Compound & Symmetry & System & Functional & Remark & Result & lab value \\
\hline
Nb$_{5}$Sn & Cmmm & - & DFT (r2SCAN) & - & cell parameter a 4.624 angstrom; unit cell dimension b 13.79 angstrom; c lattice constant 3.484 angstrom; theoretical density 8.715 g/cm3; avg. NN distance r$_{NN}$ 2.845 angstrom; minimum distance between any two atoms 2.827 angstrom & - \\
fluorite CaF$_{2}$ & - & tantalum-for-calcium substitution (TaCa), site fraction 1/8 & DFT (r2SCAN) & - & substitutional energy 8.73 eV & - \\
wolframite-type ScNbO$_{4}$ & - & silver-for-niobium substitution (AgNb), site fraction 1/4 & hybrid DFT (HSE06) & - & cell parameter a 4.788 angstrom; unit cell dimension b 5.641 angstrom; c lattice constant 5.118 angstrom; mean distance between the dopant and its 6 nearest neighbours 1.987 angstrom; relative change in volume per atom -0.393 % & - \\
TiNb4Mo5 & P4/mmm & (110) surface, 4.5 Å film & DFT (r2SCAN) & - & theoretical electronic band gap 0.00 eV & - \\
RuPt & P4/nmm & - & MACE-MPA-0 (machine-learned potential) & - & heat of formation -0.04 eV/atom & - \\
Tl2Pt2O7 & Fd-3m & Pb substituting for Tl, 1 in 8 & TM & doubtful: it includes the strain energy of another functional's geometry & substitutional energy -0.18 eV & - \\
(100) SrAl$_{2}$Te$_{4}$ surface & P4/nbm & 12.3 Å slab & DFT-PBEsol & - & specific surface energy 0.23 J/m^2 & - \\
(110) TaCoAl$_{2}$ surface & P4/mmm & 10.0 Å slab & PBEsol+DMFT & - & theoretical electronic band gap 0.00 eV & - \\
Ba$_{6}$S$_{5}$Te & C2/m & neutral barium vacancy (VBa) (site 2 of 2), 36-atom simulation cell & hybrid DFT (HSE06) & - & theoretical widest band gap in the vicinity of the Fermi level 2.349 eV; theoretical HOMO-LUMO gap 0.018 eV; total spin magnetic moment of the cell 2 μB; maximum site-projected spin moment 0.643 μB & - \\
Sc4O5 & I4/m & (001) surface, 8.6 Å film & hybrid DFT (HSE06) & - & theoretical electronic band gap 0.00 eV & - \\
(100) CuAuSn surface & I4/mmm & 4.1 Å slab & r²SCAN+SOC & - & work function 4.35 eV & - \\
Zr$_{4}$CuGa & P4/mcc & - & r²SCAN+rVV10 & - & heat of formation -0.31 eV/atom & - \\
Co5B2Si & Fmmm & neutral B-on-Co antisite (4-fold site), 32-atom cell & DFT (r2SCAN) & - & D(E) averaged from about 0.4 eV below to about 0.4 eV above E$_{F}$ 0.495 states/eV per atom; spin polarization near the Fermi level -32.27 %; total spin magnetic moment of the cell 18.82 μB; maximum site-projected spin moment 1.371 μB & - \\
Ca2BeN2 & I4/mmm & (100) surface, 5.3 Å film & DFT (r2SCAN) & - & work function 3.55 eV & - \\
HgIn4As4Se & R3m & - & DFT (LDA) & doubtful: it includes the strain energy of another functional's geometry & heat of formation -0.24 eV/atom & - \\
MgPb$_{3}$S$_{4}$ & R$\bar{3}$m & - & PET-OMAD-S (machine-learned potential) & - & Hill-averaged shear modulus G$_{H}$ 26.24 GPa; Hill Young's modulus E$_{H}$ 68.43 GPa; elastic tensor component C$_{11}$ 84.47 GPa; elastic tensor component C$_{12}$ 35.98 GPa; elastic tensor component C$_{13}$ 48.73 GPa; elastic tensor component C$_{33}$ 91.03 GPa & - \\
MgTl$_{2}$SiSe$_{4}$ & I$\bar{4}$2m & - & DFT-PBEsol & - & theoretical electronic band gap 0.47 eV & - \\
Al10As3P5Sb2 & Pm & - & r²SCAN-L & doubtful: it includes the strain energy of another functional's geometry & energy of mixing ΔE$_{mix}$ (reference states: Al$_{5}$As$_{4}$Sb and Al$_{5}$P$_{4}$Sb, both in space group R$\bar{3}$m) 8.494 meV per atom & - \\
Ga$_{4}$AlP$_{2}$As$_{3}$ & P1 & neutral gallium vacancy (VGa) (site 3 of 4), 30-atom simulation cell & DFT (LDA) & doubtful & total spin magnetic moment of the cell 0.469 μB; maximum site-projected spin moment 0.054 μB & - \\
Ni$_{3}$Fe & P6$_{3}$/mmc & - & r²SCAN+rVV10 & - & cell volume per atom 10.7 Å³ per atom & Ni3Fe (Pm-3m): volume = 11.14 Å³/atom (diffraction) \\
Ta$_{2}$Al & I4$_{1}$/amd & - & rev-vdW-DF2 & - & D(E) averaged from about 0.4 eV below to about 0.4 eV above E$_{F}$ 0.540 states/eV per atom & - \\
Cu1 Mg1 O2 & No. 67 & neutral Va_Cu, 32-atom cell, chemical potentials of the pure elements & DFT (LDA) & doubtful: it includes the strain energy of another functional's geometry & E$_{f}$ 1.05 eV & - \\
WMo$_{2}$S$_{5}$Te & Cm & free-standing 2D crystal, 1 layer thick & HSE12s & - & electron band mass 0.42 m_0 & - \\
La$_{2}$Ni$_{3}$Ga$_{2}$ & P2$_{1}$/m & aluminum-for-gallium substitution (AlGa), site fraction 1/8 & DFT (r2SCAN) & - & D(E) averaged from about 0.4 eV below to about 0.4 eV above E$_{F}$ 0.652 states/eV per atom & - \\
(10$\bar{1}$1) SrMg$_{2}$As$_{2}$ surface & P$\bar{3}$m1 & 16.9 Å slab & BEEF-vdW & - & electron affinity 2.65 eV & - \\
K$_{3}$Na$_{3}$Nb$_{8}$P$_{5}$O$_{35}$ & R32 & chlorine-for-oxygen substitution (ClO) (site 6 of 7), site fraction 1/35 & DFT-PBEsol & - & D(E) averaged from about 0.4 eV below to about 0.4 eV above E$_{F}$ 0.169 states/eV per atom & - \\
(10$\bar{1}$0) MoNiAs surface & P$\bar{6}$2m & 15.5 Å slab & PET-OMat-S (machine-learned potential) & - & specific surface energy 1.55 J/m^2 & - \\
Sc$_{4}$GaAlN$_{2}$ & P$\bar{6}$m2 & - & DFT-PBEsol & - & heat of formation -1.26 eV/atom & - \\
Ga$_{2}$B$_{2}$As$_{3}$Sb & P1 & - & DFT (r2SCAN) & - & threshold energy for strong absorption (10 per micrometer) 2.327 eV; reflectance (589 nm) 36.61 %; index of refraction at 589 nm 4.042; extinction coefficient at 589 nm 0.293; index of refraction at 193 nm 1.437; extinction coefficient at 193 nm 2.930 & - \\
Hf$_{2}$Ti$_{2}$Cr$_{3}$N$_{7}$ & R3m & arsenic-for-nitrogen substitution (AsN) (site 6 of 7), 4.76% As substitution & BEEF-vdW & doubtful: the run may have ended in a false, metastable or unconverged electronic or spin state & D(E) averaged from about 0.4 eV below to about 0.4 eV above E$_{F}$ 0.673 states/eV per atom; spin polarization near the Fermi level 2.56 %; total spin magnetic moment of the cell 0.639 μB; maximum site-projected spin moment 1.658 μB & - \\
(0001) La$_{2}$Pd$_{6}$B surface & R$\bar{3}$m & 5.1 Å slab & DFT (r2SCAN) & - & D(E) averaged from about 0.2 eV below to about 0.2 eV above E$_{F}$ 0.359 states/eV per atom & - \\
IrRhCo$_{2}$ & I$\bar{4}$m2 & - & vdW-DF-cx & - & net spin moment 0.61 Bohr magnetons per atom & - \\